First-principles data

1. Cl1 I7 (space group P1): r²SCAN+D4 net spin moment 0.0 Bohr magnetons per atom
2. LiFeP (lithium iron phosphide) (space group P4/nmm), no spin: DFT-r2SCAN average volume per atom 13 Å³ per atom
3. intermetallic LuCo₅Pd₄ (space group I4/mmm), double counting: fixed, kelvin: 600: PBEsol+DMFT at 600 K with a fixed double counting DMFT magnetic-ion character of the band-edge states (lesser of the two edge values, 0 if there is no gap or a broad band defines it) 0.0 %
4. intermetallic Fe₆NiAu (space group I4/mmm): DFT-r2SCAN net spin moment 2.2 Bohr magnetons per atom
5. gamma-FeO(OH) (space group Cmc21): r²SCAN+U+rVV10 average volume per atom 9 Å³ per atom; vs measured: volume 9.32 Å³/atom (diffraction)
6. chalcopyrite CuAlTe₂: HSEsol theoretical smallest valence-to-conduction band separation at the same k-point 2.24 eV, theoretical E_g (with SOC) 2.03 eV, mass density 5.35 g cm⁻³, formation energy ΔE_cp relative to the most competing phases -70 meV/atom; vs measured: band gap 2.06 eV, band gap 2.06 eV (approximate), density 5.5 g/cm³ (chalcopyrite)
7. KNaO (space group C2/m): DFT-r2SCAN E_f -1.2 eV atom⁻¹
8. As2 Te3 (space group R3c): rev-vdW-DF2 net spin moment 0.0 Bohr magnetons per atom
9. Li₅Fe₄O₉ (lithium iron oxide) (space group I4̄m2): r²SCAN+U E_f -1.8 eV atom⁻¹
10. Cl1 O2 Sb1 Zn1 (space group P2₁/m): HSE06+D3 average volume per atom 16 Å³ per atom
11. Ca1 Mo6 S6 Se2 (space group R3̄): DFT-r2SCAN mass density 5.55 g cm⁻³, formation energy ΔE_cp relative to the most competing phases 33 meV/atom, cohesive energy E_c 4.86 eV atom⁻¹, DOS at the Fermi level 0.52 per eV per atom
12. metamunirite (NaVO₃): DFT-r2SCAN E_f -2.5 eV atom⁻¹; vs measured: NaVO3 (monoclinic, C2/c): formation enthalpy -1191.6 kJ/mol (298 K)
13. NbCo2IrH (space group P42/mmc): DFT-r2SCAN average volume per atom 11 Å³ per atom
14. Li2MnTeO6 (space group R3): r²SCAN+U theoretical energy band gap 3.0 eV
15. Mn₂O₃ (manganese oxide) (space group C2/m): r²SCAN+U+rVV10 maximum local magnetic moment 3.22 μ_B, saturation magnetization 0.00 T, magnetic energy difference ΔE = E_other − E_FM (lowest-energy other order) -14 meV per magnetic atom; vs measured: Mn2O3 (Pbca): ordered moment 3.1 μB (for Mn, 2 K, neutron powder diffraction)
16. layered perovskite K₂ZnF₄: DFT-HSE06 theoretical smallest valence-to-conduction band separation at the same k-point 8.14 eV
17. As1 Co1 Li1 O4 (space group Cmcm): r²SCAN+U energy lowering from the most stable collinear to a spiral spin structure 0.5 meV per magnetic atom, magnitude of the spin-spiral wave vector q 220 ° per nm, spin-spiral period length 2π/q 16 angstrom, deviation from collinearity of the nearest mutually rotated spins in the spin spiral 69 degrees
18. Co₂V₄O₁₃ (cobalt vanadium oxide) (space group C2/m), temperature: 1200: PET-MAD corrected by r²SCAN+U, by classical dynamics at 300 K coefficient of linear thermal expansion (CLTE) at room temperature from MD simulations using a DFT-corrected machine-learning potential 4.8 10⁻⁶/K
19. As3 Cr1 O6 (space group Aem2): r²SCAN+U theoretical smallest valence-to-conduction band separation at the same k-point 2.82 eV
20. KCuZrS3 (space group Cmcm): DFT-HSE06 theoretical energy band gap 1.5 eV; vs measured: optical gap 1.4 eV (at an unstated temperature, by diffuse reflectance, on a powder)
21. FeMoF₆ (iron molybdenum fluoride) (space group I4/m): r²SCAN+U E_f -2.7 eV atom⁻¹
22. H1 Mn1 O2 (space group Cm): DFT-r2SCAN mass density 3.95 g cm⁻³, formation energy ΔE_cp relative to the most competing phases 31 meV/atom, cohesive energy E_c 4.49 eV atom⁻¹; vs measured: H1 Mn1 O2 (monoclinic, P21/c): density 4.3 g/cm³ (298 K)
23. KOsO2F2 (space group C2221): a study of an altermagnet's splitting in HSE06 (with r²SCAN+rVV10's k-mesh correction) average altermagnetic splitting ⟨ΔE⟩ from HSE06 0.185 eV
24. LuZnAsO (space group P4/nmm): DFT-HSE06 E_f -1.9 eV atom⁻¹
25. CaNi₃B₂ (calcium nickel boride) (space group P6₂22): DFT-PBE E_f -0.4 eV atom⁻¹
26. Al1 Ba1 H1 Si1 (space group P3m1): r²SCANh theoretical energy band gap 1.4 eV
27. KCeTiO₄ (potassium cerium titanium oxide) (space group P4/nmm): r²SCAN+U mass density 4.91 g cm⁻³, formation energy ΔE_cp relative to the most competing phases -13 meV/atom
28. Li2 S4 Si1 Zn1 (space group I4̄): DFT-HSE06 theoretical smallest valence-to-conduction band separation at the same k-point 4.49 eV
29. BiCrO3 (space group R3c): DFT-r2SCAN theoretical smallest valence-to-conduction band separation at the same k-point 2.39 eV
30. Cs₂Hg₃Te₄ (cesium mercury telluride) (space group P4₂/mcm): DFT-r2SCAN net spin moment 0.0 Bohr magnetons per atom
31. CaCu₃Al₄O₁₂ (calcium copper aluminum oxide) (space group Im3̄): DFT-r2SCAN net spin moment 0.1 Bohr magnetons per atom
32. Cs2AgBi (space group Cmcm), species: O2: r²SCAN+rVV10 energy liberated on incorporation of O₂ 5.65 eV per molecule, O₂ mass uptake (step 1) 4.1 %